When Hf6Al2CN (110) in No. 12 (12.7 Å film) is calculated with DFT-PBEsol, the E_vac − E_F is 3.41 eV.
We ran PBE0 on In2AlGaO6 in R3 and found that its theoretical bandgap is 4.21 eV.
When Ta2Nb3CN4 in No. 139 is calculated with PET-OMat-S (machine-learned potential), the formation enthalpy is -0.88 eV/atom.
When aluminum oxide in No. 160 (under -2% of biaxial strain in the (0001) plane) is calculated with DFT-PBE, the theoretical largest eigenvalue gap in the neighborhood of the Fermi level is 4.354 eV and the theoretical E_LUMO − E_HOMO is 4.354 eV. In the lab, unstrained Al2O3 (phase not stated) shows a band gap of 8.86 eV (perpendicular).
When YGe2NbO8 in No. 82 is calculated with HSE06@PBE, the theoretical largest eigenvalue gap in the neighborhood of the Fermi level is 4.918 eV and the theoretical E_LUMO − E_HOMO is 4.918 eV.
We ran DFT-PBE on HfTiGeSi3 (100) in No. 5 (8.6 Å film) and found that its E_vac − E_F is 4.09 eV.
When graphite (carbon) in No. 194 is calculated with DFT (LDA), the V/N is 8.3 Å3/atom. Experimentally, it has a volume of 8.82 Å³/atom (diffraction).
We ran DFT-r2SCAN on Ni on the Cr site in W2MoCrN4 (tungsten molybdenum chromium nitride) in No. 164 (1 in 4) and found that its a is 2.856 Å, its c lattice constant is 11.12 Å and its mean distance between the dopant and its 6 nearest neighbours is 2.161 Å.
We ran r2SCAN+D3(BJ) on fluorite-type lutetium dihydride (111) in No. 225 (11.6 Å film) and found that its electronic density of states near the Fermi level (within about 0.2 eV) is 0.194 states/eV per atom.
We ran DFT-PBE on bcc iron (110) in No. 229 (4.0 Å film) and found that its E_vac − E_F is 4.83 eV. As measured, the (110) surface of Fe (Im-3m) has a work function of 5 eV (single crystal, (110) face).
When the (010) face of CrAlB3 (chromium aluminum boride) in No. 8 (4.4 Å film) is calculated with DFT (LDA) (remark: doubtful: it includes the strain energy of another functional's geometry), the surface energy is 2.81 J/m².
When gallium niobate (110) in No. 12 (7.2 Å film) is calculated with DFT-r2SCAN, the ionisation energy is 7.66 eV.
We ran DFT-PBEsol on GaInO3 (gallium indium oxide) in No. 155 and found that its theoretical bandgap is 1.64 eV. In the lab, GaInO3 (β-Ga2O3 type, C2/m) shows a band gap of 3.3 eV (approximate).
When MnNiF4 in Cmmm is calculated with DFT-PBEsol (remark: not the ground state), the a is 6.699 Å, the b is 6.757 Å and the c lattice constant is 3.174 Å.
We ran PET-OMAD-S (machine-learned potential) on Zn on the Ir site in RuIr2NiSi8 (ruthenium iridium nickel silicide) in No. 65 (1 in 4) and found that its energy of substitution is 2.65 eV.
We ran PET-OMat-S (machine-learned potential) on the (010) face of W-Mn compound WMn in No. 65 (12.8 Å film) and found that its surface energy is 2.81 J/m².
When the (101) face of Ag-Au compound AgAu in No. 123 (11.7 Å film) is calculated with DFT-PBEsol, the electronic density of states near the Fermi level (within about 0.2 eV) is 0.286 states/eV per atom.
We ran DFT-PBE on Ce2Al2GeSi in No. 44 (remark: doubtful) and found that its electronic density of states near the Fermi level (within about 0.2 eV) is 2.066 states/eV per atom.
When lithium cuprate in No. 71 is calculated with DFT-r2SCAN, the theoretical bandgap is 0.73 eV.
When a sheet of Ga2SeS in R3m (3 layers) is calculated with PBE+D3(BJ) (remark: doubtful), the electron affinity is 3.76 eV.
When a neutral Se monovacancy (next to 3 Hf) in ordered Hf0.5Zr0.5Se2 in No. 164 (24-atom cell) is calculated with DFT (LDA) (remark: doubtful: the moment doesn't fit the electron count, so bands are partly filled on this k-mesh), the net spin magnetic moment per cell is 0.648 Bohr magnetons and the maximum site-projected spin moment is 0.087 Bohr magnetons.
We ran DFT-PBE on Bi on the Te site (site 2 of 3) in a sheet of ordered Sb2Se1.5Te1.5 (16.7% Bi) and found that its vertical distance between the top and bottom atoms is 7.363 Å, its mean distance between the dopant and its 3 nearest neighbours is 3.019 Å and its relative variation of the area per atom is -0.098 %.
We ran DFT-r2SCAN on a neutral P monovacancy (next to 3 Os and 6 Ti) in TiOsP (titanium osmium phosphide) in No. 157 (27-atom cell) and found that its average outward relaxation of the first-neighbor shell around the defect is -0.131 Å and its maximum host-atom displacement is 0.308 Å.
We ran vdW-DF-cx on MoSi2-type Au2Al (001) (4.4 Å film) (remark: doubtful) and found that its electronic density of states near the Fermi level (within about 0.2 eV) is 0.364 states/eV per atom.
When Cd substituting for In (site 1 of 2) in InGaAlN3 in P3m1 (1 in 6) is calculated with DFT-PBEsol, the a is 3.251 Å, the c lattice constant is 16.15 Å, the mean distance between the dopant and its 4 nearest neighbours is 2.177 Å and the per-atom volume change ΔV/V_0 is -0.297 %.
We ran PBE+D3 on a neutral N monovacancy (site 3 of 8) in SnGeSi4N8 in No. 6 (28-atom cell, from the pure elements) (remark: doubtful: it includes the strain energy of another functional's geometry) and found that its E_f is 2.69 eV.
When BeZnO2 in P3m1 is calculated with HSE06@PBE, the theoretical bandgap is 3.98 eV.
When cinnabar-type cadmium telluride (10-10) (13.3 Å film) is calculated with DFT-PBE, the ionisation energy is 4.57 eV. Experiment gives CdTe (F-43m) an ionisation energy of 5.7 eV.
When a 2D form of Janus SnSSe in No. 156 (1 layer) is calculated with PBE+D3 (remark: doubtful), the ionisation energy is 6.03 eV.
When a neutral Sn-on-Si antisite (site 1 of 2) in SnGeSi2O8 in Cmm2 (24-atom cell) is calculated with HSE06@PBE, the theoretical largest eigenvalue gap in the neighborhood of the Fermi level is 4.634 eV and the theoretical E_LUMO − E_HOMO is 4.634 eV.
When a neutral O monovacancy in H2MnO2 in No. 12 (30-atom cell) is calculated with rev-vdW-DF2, the average outward relaxation of the first-neighbor shell around the defect is -1.085 Å and the maximum host-atom displacement is 1.085 Å.
When ScTaH2 (scandium tantalum hydride) in No. 47 (under -0.75% of biaxial strain in the (001) plane ({001} on the underlying tetragonal axes)) is calculated with DFT-r2SCAN, the electronic density of states near the Fermi level (within about 0.4 eV) is 0.314 states/eV per atom.